According to B1WC, Ba3ZnSe4 in R-3c, rhombohedral (uniaxial strain ∥ [0001]: +1.6%, transverse dimensions constant) has a computed direct band gap of 2.732 eV and a median of the energy distribution of optical transitions of 6.423 eV.
At the DD-RSH-CAM level, Ba2SrI6 in P-62m, hexagonal shows a computed direct band gap of 4.462 eV.
At the GW (G0W0 from HSE06) level, PN2Cl5 in P1, triclinic shows a computed direct band gap of 7.052 eV.
At the HSE06+D3(BJ) level, C4H4N6S2 in C2/c (at 8 GPa) (remark: doubtful: the cell isn't fully relaxed) shows a computed direct band gap of 4.713 eV and a mh* (harmonic average over directions) of 1.826 m_0.
At the DFT-LDA level, Pb3CdSSe3 in Cm, monoclinic shows a computed direct band gap of 0.794 eV.
According to B1WC, BaGe2Te3 in P-3m1, trigonal (in the unit cell of BaSn2Te3) has a computed direct band gap of 1.718 eV.
According to HSE06 hybrid DFT, As3N5 in C2/c, monoclinic (pressure: 5 GPa) has a computed direct band gap of 3.791 eV and a mh* (harmonic average over directions) of 0.966 m_0.
According to evGW0@r2SCAN, Ag2HgSiS3Se in Cm, monoclinic has a computed direct band gap of 1.456 eV.
According to r2SCAN+D3(BJ), YAlCl6 in C2, monoclinic (+2% biaxial strain parallel to (001), zero out-of-plane strain) has a computed direct band gap of 4.988 eV.
At the GW (G0W0 from r2SCAN) level, C2F6Se in P21/m, monoclinic (pressure: 3 GPa) shows a computed direct band gap of 6.246 eV.
According to AK13, Sc2In3AlN6 in P3m1, trigonal (+1.2% (0001) biaxial strain) has a computed direct band gap of 1.986 eV.
According to HSE06+D3, C5H5Cl3Ti in P21/m, monoclinic (pressure: 1.5 GPa) has a computed direct band gap of 3.822 eV.
At the B3LYP level, Cd4HgZnS6 in P3m1, trigonal shows a computed direct band gap of 2.036 eV.
Experiment gives CaTiO3 (orthorhombic perovskite, Pnma) a smallest direct gap of 3.5 eV (Gamma-Gamma, approximate). At the SCAN0 level, tetragonal CaTiO3 in I4/mcm shows a computed direct band gap of 4.912 eV.
In the lab, YOF (R-3m) shows a band gap of 7.2 eV (powder). According to HSE06 hybrid DFT, YOF in P63/mmc has a computed direct band gap of 5.683 eV.
Measurements on unstrained SnO2 (P42/mnm) find a band gap of 3.6 eV (bulk). According to HSE06@PBE, SnO2 in I4/m, tetragonal (+1.12% [100]/[001] shear strain) has a computed direct band gap of 3.761 eV.
According to N12-SX, PbZn6Te7 in R3m, rhombohedral has a computed direct band gap of 1.809 eV.
According to r2SCAN+rVV10, Cd2ZnC10N4O8H14Cl4 in P-1, triclinic has a computed direct band gap of 2.926 eV.
Measurements on unstrained Nb2O5 (orthorhombic T-phase, Pbam) find a band gap of 3.42 eV (powder, UV-vis spectroscopy). According to HISS, N-Nb2O5 (+3% biaxial strain parallel to (100), zero out-of-plane strain) has a computed direct band gap of 4.262 eV and a mh* (harmonic average over directions) of 8.690 m_0.
At the WC level, MgCdZn4Se6 in P3m1, trigonal shows a computed direct band gap of 1.044 eV.
As measured, HfO2 (phase not stated) has a smallest direct gap of 5.9 eV. At the RS-DDH level, HfO2 in Pca21 shows a computed direct band gap of 6.598 eV.
As measured, unstrained KTaO3 (Pm-3m) has a smallest direct gap of 4.15 eV (295 K, spectroscopic ellipsometry). At the HSE06 hybrid DFT level, perovskite KTaO3 (+0.75% [110]/[001] shear strain) shows a computed direct band gap of 4.132 eV, a strain energy of 0.253 meV/atom and a shear stress of 0.825 GPa.
At the M06-SX level, SrMoS4 in I41/amd, tetragonal (+3% (001) biaxial strain) shows a computed direct band gap of 2.277 eV.
According to DFT (PBEsol), ZnAc2O4 in I4/mmm, tetragonal (+1% (001) biaxial strain) has a computed direct band gap of 2.930 eV.
According to HSE12, Rb2KCu3Bi2 in R-3m, rhombohedral has a computed direct band gap of 2.001 eV and a median of the energy distribution of optical transitions of 3.659 eV.
At the HSE06 hybrid DFT level, Ag2AlBSe4 in I-4 shows a computed direct band gap of 2.446 eV and a mh* (harmonic average over directions) of 0.739 m_0.
At the r2SCAN50 level, Ba2SnSe2S2 in P21/m, monoclinic shows a computed direct band gap of 5.286 eV.
At the HSE06 hybrid DFT level, HfAsO4F in C2/m shows a computed direct band gap of 6.766 eV.
According to HSE06 hybrid DFT, In2AlBN4 in Pm, monoclinic has a computed direct band gap of 1.983 eV.
Measurements on SiO2 (P42/mnm) find an optical gap of 8.75 eV (single crystal, 290 K, optical absorption threshold). At the TM level, orthorhombic tridymite (SiO2) in C2221, orthorhombic shows a computed direct band gap of 5.598 eV.
According to B1WC, RuO4 in C2/c, monoclinic (pressure: 1.5 GPa) has a computed direct band gap of 3.539 eV.
At the SCAN level, PtSSe in P63mc, hexagonal shows a computed direct band gap of 1.145 eV.